Formula & Space group & Case & Method & Remark & Result & lab value \\
\hline
D019 Fe3Ga & - & - & DFT (PBE) & - & volume 12 Å³ per atom & Fe3Ga (Pm-3m): volume 12.67 Å³/atom (diffraction) \\
layered perovskite Li2SrTa2O7 & I4/mmm & - & DFT (PBE) & - & mean electron mass 0.43 electron masses & - \\
Sn3Ge3Si4 & Imm2 & -1.5% biaxial strain in the (001) plane & DFT (PBE) & - & longest distance from Ge to its first shell of neighbours 2.629 Å; strain normal to the (001) plane 1.293 % & - \\
V2O5 & - & 2D slab, +2.4% uniaxial strain along the shortest lattice vector & DFT (PBE) & doubtful & hole mass (harmonic mean over directions) 5.138 m_e & - \\
SnSc2Se4 & - & sheet & rev-vdW-DF2 & - & mean distance to the nearest neighbour 2.678 Å; height between the outermost atoms 10.87 Å; lattice constant a 3.860 Å; mean distance from the Sc site to its 6 nearest neighbours 2.727 Å & - \\
rhombohedral BaTiO3 & R3m & - & DFT (PBEsol) & without LO-TO splitting & top optical phonon 518 cm⁻¹ & highest zone-centre phonon 522 cm⁻¹ (single crystal, Raman scattering) \\
orthorhombic SnPb3SSe2Te & Fmmm & - & PET-OMat-S (machine-learned potential) & - & volume 30 Å³ per atom & - \\
GeHf2O6 & C2 & - & MACE-MPA-0+D3(BJ) (machine-learned potential) & without LO-TO splitting & top optical phonon 859 cm⁻¹ & - \\
monoclinic InCu7O4 & C2/m & - & DFT (r2SCAN) & - & energy of formation -0.5 eV per atom & - \\
NbSe2 & - & 2D slab, keeping the NbS2 lattice & DFT (PBEsol) & - & lowest optical phonon at the zone centre (negative if imaginary) 131.2 cm⁻¹ & - \\
zinc-blende WN & - & - & r2SCAN+SOC & - & energy of formation 0.2 eV per atom & WN (phase not stated): formation enthalpy -24 kJ/mol \\
AgPAsI & Pmm2 & - & PET-OMAD-S (machine-learned potential) & doubtful: it relaxed to a cell whose proportions differ from the given one's by over 8% & energy of formation 0.3 eV per atom & - \\
trigonal AlBP2 & P3m1 & - & DFT (PBE) & - & density 2.568 g/cm³; mean distance to the nearest neighbour 2.093 Å; lattice constant a 3.519 Å; lattice constant c 6.016 Å; mean distance from the Al site to its 4 nearest neighbours 2.301 Å & - \\
CdZn3O4 & Amm2 & - & DFT (PBEsol) & doubtful: the gap is so narrow that the bands may be inverted & hole mass (harmonic mean over directions) 0.191 m_e & - \\
tetragonal Ag2ZnSnTe4 & I-42m & -1.5% axial strain in the [001] direction & DFT (PBEsol) & - & volume 31 Å³ per atom & - \\
kalininite (ZnCr2S4) & - & -1% axial strain in the [001] direction & DFT (PBE) & - & density 3.926 g/cm³; mean distance to the nearest neighbour 2.366 Å; shortest distance from Cr to its first shell of neighbours 2.400 Å; longest distance from Cr to its first shell of neighbours 2.409 Å; mean transverse strain 0.336 % & unstrained ZnCr2S4 (kalininite, Fd-3m): density 4.04 g/cm³ \\